SevenNet-l3i5 (machine-learned potential) predicts that CsLiTeO4 [F-43m, #216] (remark: without LO-TO splitting) has a maximum zone-center phonon frequency (no LO-TO splitting) of 841 cm-1. DFT-r2SCAN gives CsKBi2O4 [C2, #5] (remark: without LO-TO splitting) a maximum zone-center phonon frequency (no LO-TO splitting) of 559 cm-1. DFT-PBEsol gives NiLi3 [P4/mmm, #123] (remark: without LO-TO splitting) a maximum zone-center phonon frequency (no LO-TO splitting) of 379 cm-1. DFT-PBEsol predicts that ZrIr2Pt [P4/mmm, #123] (remark: without LO-TO splitting) has a maximum zone-center phonon frequency (no LO-TO splitting) of 207 cm-1. DFT-r2SCAN predicts that CaLaIn4 [Imm2, #44] (-3% [100] uniaxial strain, lateral dimensions fixed) (remark: without LO-TO splitting) has a maximum zone-center phonon frequency (no LO-TO splitting) of 166 cm-1. PET-MAD-S 1.6 (machine-learned potential) predicts that Pb3SnSTe3 [R3m, #160] (remark: without LO-TO splitting) has a maximum zone-center phonon frequency (no LO-TO splitting) of 192 cm-1. SCC-DFTB (tight binding) predicts that hexagonal diamond silicon [P63/mmc, #194] ((11-20)-plane biaxial strain: -1%) (remark: without LO-TO splitting) has a maximum zone-center phonon frequency (no LO-TO splitting) of 512 cm-1. In the lab, unstrained Si (4-layer polytype, P63/mmc) shows a highest zone-centre phonon of 516 cm⁻¹ (powder, Raman at room temperature). DFT-r2SCAN gives MnCuZn6 [P4/mmm, #123] ((001)-plane biaxial strain: -2%) (remark: without LO-TO splitting) a maximum zone-center phonon frequency (no LO-TO splitting) of 223 cm-1. DFT-r2SCAN predicts that Ba2AgO2F [R-3m, #166] (remark: without LO-TO splitting) has a maximum zone-center phonon frequency (no LO-TO splitting) of 535 cm-1. DFT-PBEsol gives In5P3AsSb [Cm, #8] ((001) in-plane biaxial strain of +2.25%, no out-of-plane cell relaxation) (remark: without LO-TO splitting) a maximum zone-center phonon frequency (no LO-TO splitting) of 301 cm-1. MEAM (force field) predicts that Pt3Al [Pm-3m] (-3.6% biaxial strain in the (001) plane, other dimensions held) (remark: without LO-TO splitting) has a maximum zone-center phonon frequency (no LO-TO splitting) of 431 cm-1. PET-OMat-S (machine-learned potential) gives Zr3TaC2N2 [R-3m] (-3% biaxial strain in the (0001) plane) (remark: without LO-TO splitting) a maximum zone-center phonon frequency (no LO-TO splitting) of 659 cm-1. DFT-PBEsol gives Co6Zn3Si2Ge [Cmmm, #65] ((001) in-plane biaxial strain of +2%, no out-of-plane cell relaxation) (remark: without LO-TO splitting) a maximum zone-center phonon frequency (no LO-TO splitting) of 354 cm-1. MACE-MPA-0 (machine-learned potential) predicts that Ti3Ir2NiAl3 [P-62m, #189] ((0001)-plane biaxial strain: +1.5%) (remark: without LO-TO splitting) has a maximum zone-center phonon frequency (no LO-TO splitting) of 285 cm-1. PET-OMat-S (machine-learned potential) gives KNaCdSn [F-43m, #216] (remark: without LO-TO splitting) a maximum zone-center phonon frequency (no LO-TO splitting) of 150 cm-1. DFT-r2SCAN gives NaSr2CsCl6 [R3, #146] (remark: without LO-TO splitting) a maximum zone-center phonon frequency (no LO-TO splitting) of 244 cm-1.